Simulation summary

Task: estimate the HSE06 result for pyrite-type SnO2 (space group Pa-3) (+0.5% uniaxial strain parallel to [111]) (remark: without LO-TO splitting).
Answer: ω_max(Γ) 668 cm-1
Measurements on unstrained SnO2 (rutile, P42/mnm) find a highest zone-centre phonon of 779.5 cm⁻¹ (powder, 80 K, Raman spectroscopy).

Task: estimate the PET-MAD-S 1.6 (machine-learned potential) result for tetragonal Mo6IrAl (space group P4/mmm) (remark: without LO-TO splitting).
Answer: ω_max(Γ) 311 cm-1